Calculated properties

Formula; Space group; Case; Method; Remark; Volume [Å³/atom]; experimental value
Mo₂Pt₂Cu; I4mm, No. 107; -; DFT (r2SCAN); -; 14; -
YSc₄N₅; Immm, No. 71; -1% biaxial strain parallel to (100); PET-MAD-S 1.6 (machine-learned potential); -; 12; -
MgZn₂O₃; Imm2, No. 44; -1.2% [001] uniaxial strain; SevenNet-0 (machine-learned potential); -; 12; -
alpha-PbO2-type GeO₂; -; -; DFT (PBE); -; 10; GeO2 (P42/mnm): volume = 9.26 Å³/atom (diffraction)
NiCuSi₂; Pmn2₁, No. 31; -; DFT (PBEsol); -; 13; -
AgAu₄In; P-6m2, No. 187; -; DFT (PBE); -; 19; -
SrTiPt₂Ga₂; Imm2, No. 44; -; PET-OMAD-S (machine-learned potential); -; 19; -
cubic SrSnO3; Pm-3m; at 5 GPa; DFT (PBE); doubtful; 13; SrSnO3 (Pnma) at ambient pressure: volume = 13.07 Å³/atom (diffraction)
NbW₂ReS₈; Pmm2, No. 25; -0.8% [001] uniaxial strain; GFN1-xTB (tight binding); doubtful: it relaxed to a cell whose proportions differ from the given one's by over 8%; 16; -
TiO2(B); C2/m; -3% uniaxial strain along [010]; DFT (r2SCAN); -; 12; unstrained TiO2 (P42/mnm): volume = 10.41 Å³/atom (diffraction)
CoMgAl4O8; F-43m; -; PET-OMat-S (machine-learned potential); -; 10; -
rock-salt AgBr; Fm-3m; at 1 GPa; DFT (LDA); -; 21; AgBr (Fm-3m) at ambient pressure: volume = 24.07 Å³/atom (diffraction)
CoNiGe₂; Pmc2₁, No. 26; +2% biaxial strain parallel to (100); CHGNet 0.3.0 (machine-learned potential); -; 14; -
cubic ZnIn2S4; Fd-3m; -; PET-OMat-S (machine-learned potential); -; 22; volume = 21.21 Å³/atom (diffraction)
LiSbTe₂; R-3m, No. 166; -; vdW-DF-cx; -; 28; -
Pb₃SnO; Pm-3m, No. 221; -; MACE-MPA-0 (machine-learned potential); -; 26; -
L10 FePd; -; -; DFT (r2SCAN); -; 14; -
Na₆NAs; P-6m2, No. 187; -; PET-OMat-S (machine-learned potential); -; 22; -
ordered ZnSe₀.₅S₀.₅; P3m1, No. 156; ordered, space group P3m1, 12% unlike pairs; MACE-MPA-0 (machine-learned potential); -; 22; -
In2GaPSb2; I-4m2; -1% uniaxial strain along [001]; DFT (PBEsol); -; 29; -
AuZnH2; P4/mmm; -; DFT (r2SCAN); -; 13; -
Mn₂NiO₃; P-3m1, No. 164; -0.8% [0001] uniaxial strain; DFT (PBEsol); doubtful; 10; -
TaNbAs2; R-3m; -; DFT (PBEsol); -; 18; -
ordered Si₀.₅Sn₀.₅; Pmma, No. 51; -1% [010] uniaxial strain; DFT (LDA); -; 26; -
Ru₂N; R-3m, No. 166; -; rSCAN; -; 11; -
BaAl₂ZrO₆; P4/mmm, No. 123; -; MACE-MPA-0 (machine-learned potential); -; 11; -
AlGaNAs; Pm; -; DFT (PBEsol); -; 18; -
NbWSe₄; P-6m2, No. 187; -; rVV10; -; 22; -
ScPb₂PS₆; Fm-3m, No. 225; -; DFT (PBEsol); -; 20; -
ordered Mg₀.₅Zn₀.₅O; P3m1, No. 156; -2% biaxial strain parallel to (0001); LAK; -; 12; -
SnWO₅; Pm, No. 6; at 12 gigapascals; PET-MAD-S 1.6 (machine-learned potential); -; 12; -
ordered Al₀.₇₅Ga₀.₂₅N; Pm-3m, No. 221; at 4 gigapascals; DFT (PBEsol); -; 8; -